Calculated properties

1. tetragonal UAuSb2 in No. 129: DFT (PBEsol) lattice constant a 4.346 Å, unit cell dimension c 9.644 Å, density 12.37 g/cm^3, nearest-neighbor distance averaged over all atoms 2.996 Å, shortest U–neighbor distance in the first coordination shell 3.115 Å, longest U–X distance (X = first-shell neighbor) 3.255 Å; vs lab value: a = 4.375, c = 9.831 Å
2. Ba4SnGeBi4 in Cm: r2SCAN meta-GGA lattice constant a 13.20 Å, unit-cell parameter b 4.724 Å, unit cell dimension c 13.44 Å, density 6.752 g/cm^3, nearest-neighbor distance averaged over all atoms 3.123 Å, angle β between the conventional lattice vectors a and c 112.2 deg
3. monoclinic Co2Ni3Pt3Al4 in No. 6: r2SCAN meta-GGA lattice constant a 5.367 Å, unit-cell parameter b 2.778 Å, unit cell dimension c 10.62 Å, density 10.61 g/cm^3, nearest-neighbor distance averaged over all atoms 2.495 Å, angle β between the conventional lattice vectors a and c 102.6 deg
4. Ta3WB3 in R3m, at 12 GPa: r2SCAN meta-GGA lattice constant a 3.166 Å, unit cell dimension c 29.84 Å, density 14.60 g/cm^3, nearest-neighbor distance averaged over all atoms 2.204 Å, shortest B–neighbor distance in the first coordination shell 2.178 Å, longest B–X distance (X = first-shell neighbor) 2.451 Å
5. monoclinic VP4 in No. 15, biaxially strained by +0.5% in the (100) plane: r2SCAN meta-GGA lattice constant a 5.236 Å, unit-cell parameter b 11.01 Å, unit cell dimension c 5.870 Å, density 3.671 g/cm^3, nearest-neighbor distance averaged over all atoms 2.235 Å, shortest V–neighbor distance in the first coordination shell 2.345 Å; vs lab value: VP4 (C2/c): a = 5.259, b = 10.997, c = 5.879 Å (structure refinement, on the paper's own axes)
6. Si4CSn3 in Pmm2, +2% biaxial strain in the (001) plane: r2SCAN meta-GGA lattice constant a 4.011 Å, unit-cell parameter b 8.150 Å, unit cell dimension c 5.493 Å, density 4.443 g/cm^3, nearest-neighbor distance averaged over all atoms 2.273 Å, shortest Si–neighbor distance in the first coordination shell 1.924 Å
7. Cd2Sn2PSb3 in C2, -2.4% biaxial strain in the (001) plane: r2SCAN meta-GGA lattice constant a 13.71 Å, unit-cell parameter b 6.281 Å, unit cell dimension c 6.502 Å, density 5.655 g/cm^3, nearest-neighbor distance averaged over all atoms 2.640 Å, shortest Sn–neighbor distance in the first coordination shell 2.539 Å
8. La5PSb4 in I4/mmm: r2SCAN meta-GGA lattice constant a 4.580 Å, unit cell dimension c 32.27 Å, density 5.949 g/cm^3, nearest-neighbor distance averaged over all atoms 3.163 Å, shortest P–neighbor distance in the first coordination shell 3.036 Å, longest P–X distance (X = first-shell neighbor) 3.239 Å
9. orthorhombic KAsNb2O6 in No. 38, at 6 gigapascals: r2SCAN meta-GGA lattice constant a 8.122 Å, unit-cell parameter b 5.577 Å, unit cell dimension c 5.631 Å, density 5.154 g/cm^3, nearest-neighbor distance averaged over all atoms 2.002 Å, average nearest-neighbor distance at the 6-coordinate Nb site 2.004 Å
10. hexagonal TiCoGe in No. 189: DFT (PBEsol) lattice constant a 6.087 Å, unit cell dimension c 3.720 Å, density 7.487 g/cm^3, nearest-neighbor distance averaged over all atoms 2.438 Å, shortest Co–neighbor distance in the first coordination shell 2.359 Å, longest Co–X distance (X = first-shell neighbor) 2.945 Å; vs lab value: a = 6.222, c = 3.728 Å (Fe2P type)
11. orthorhombic V6Cu3Ag in No. 38, biaxially strained by +1% in the (100) plane: r2SCAN meta-GGA lattice constant a 4.266 Å, unit-cell parameter b 4.344 Å, unit cell dimension c 14.37 Å, density 7.537 g/cm^3, nearest-neighbor distance averaged over all atoms 2.546 Å, shortest Ag–neighbor distance in the first coordination shell 2.559 Å
12. cubic GaSnBi2 in No. 225: r2SCAN meta-GGA lattice constant a 7.599 Å, density 9.178 g/cm^3, nearest-neighbor distance averaged over all atoms 3.291 Å
13. TaSiC2 in P3m1, +1.6% biaxial strain in the (0001) plane: r2SCAN meta-GGA lattice constant a 3.274 Å, unit cell dimension c 27.03 Å, density 7.711 g/cm^3, nearest-neighbor distance averaged over all atoms 1.970 Å, shortest Ta–neighbor distance in the first coordination shell 2.045 Å, longest Ta–X distance (X = first-shell neighbor) 2.208 Å
14. rhombohedral HfInSe2 in No. 166: r2SCAN meta-GGA lattice constant a 3.678 Å, unit cell dimension c 28.36 Å, density 6.766 g/cm^3, nearest-neighbor distance averaged over all atoms 2.775 Å
15. monoclinic La5Nb2O12 in No. 12: r2SCAN meta-GGA lattice constant a 12.98 Å, unit-cell parameter b 6.091 Å, unit cell dimension c 7.840 Å, density 6.022 g/cm^3, nearest-neighbor distance averaged over all atoms 2.203 Å, angle β between the conventional lattice vectors a and c 107.4 deg
16. monoclinic C34H22S4 in No. 12, at 1.5 gigapascals: rVV10 lattice constant a 10.12 Å, unit-cell parameter b 20.65 Å, unit cell dimension c 5.762 Å, density 1.558 g/cm^3, nearest-neighbor distance averaged over all atoms 1.196 Å, shortest S–neighbor distance in the first coordination shell 1.760 Å; vs lab value: C34H22S4 (C2/m): a = 10.868, b = 20.973, c = 5.946 Å (single crystal, 150 K, single-crystal X-ray diffraction, on the paper's own axes)
17. orthorhombic ordered NbNiGe0.5Si0.5 in No. 26: r2SCAN meta-GGA lattice constant a 3.704 Å, unit-cell parameter b 7.119 Å, unit cell dimension c 6.259 Å, density 8.127 g/cm^3, nearest-neighbor distance averaged over all atoms 2.422 Å
18. tetragonal YFeIrSi2 in No. 119: r2SCAN meta-GGA lattice constant a 4.019 Å, unit cell dimension c 9.689 Å, density 8.342 g/cm^3, nearest-neighbor distance averaged over all atoms 2.483 Å, shortest Y–neighbor distance in the first coordination shell 3.103 Å, longest Y–X distance (X = first-shell neighbor) 3.147 Å
19. tetragonal CClN in No. 107, at 6 gigapascals: HSE06+D3 lattice constant a 4.357 Å, unit cell dimension c 5.397 Å, density 1.993 g/cm^3, nearest-neighbor distance averaged over all atoms 1.299 Å, shortest Cl–neighbor distance in the first coordination shell 1.589 Å, longest Cl–X distance (X = first-shell neighbor) 1.589 Å
20. SnGe9 in I-4m2: r2SCAN meta-GGA lattice constant a 4.078 Å, unit cell dimension c 28.84 Å, density 5.347 g/cm^3, nearest-neighbor distance averaged over all atoms 2.485 Å
21. tetragonal V2Ru in No. 139: r2SCAN meta-GGA lattice constant a 2.962 Å, unit cell dimension c 9.024 Å, density 8.513 g/cm^3, nearest-neighbor distance averaged over all atoms 2.568 Å
22. monoclinic C4H9NO4Se in No. 7, biaxially strained by -0.8% in the (001) plane: r2SCAN+D3(BJ) lattice constant a 7.062 Å, unit-cell parameter b 4.811 Å, unit cell dimension c 12.08 Å, density 1.950 g/cm^3, nearest-neighbor distance averaged over all atoms 1.153 Å, shortest H–neighbor distance in the first coordination shell 1.025 Å
23. AuSn4P2 in C2/m: r2SCAN meta-GGA lattice constant a 14.65 Å, unit-cell parameter b 3.821 Å, unit cell dimension c 6.768 Å, density 6.979 g/cm^3, nearest-neighbor distance averaged over all atoms 2.627 Å, angle β between the conventional lattice vectors a and c 112.8 deg
24. rhombohedral Na5H4F in No. 166, biaxially strained by +0.5% in the (0001) plane: HSE06 hybrid DFT lattice constant a 3.387 Å, unit cell dimension c 41.24 Å, density 1.677 g/cm^3, nearest-neighbor distance averaged over all atoms 2.387 Å, shortest H–neighbor distance in the first coordination shell 2.397 Å, longest H–X distance (X = first-shell neighbor) 2.399 Å